[PET-OMat-S+D3(BJ) (machine-learned potential)] COS [R3m], at 1 GPa (remark: without LO-TO splitting): highest Γ-point phonon frequency = 2029 cm^-1; vs experiment: COS (R3m): highest zone-centre phonon = 2004 cm⁻¹ (film, 65 K, infrared transmission at normal incidence)
[DFT-PBEsol] La2PdCuSb2O2 [P-4m2]: near-Fermi-level density of states (DOS, window half-width ≈ 0.2 eV) = 0.446 states/eV per atom
[DFT-PBEsol] Y3Sc3P2As3Sb [Cm]: near-Fermi-level density of states (DOS, window half-width ≈ 0.4 eV) = 0.159 states/eV per atom
[hybrid DFT (HSE06)] Co2Ag2Ru [I4mm] (remark: doubtful: it includes the strain energy of another functional's geometry): ΔH_f = 0.2 eV atom⁻¹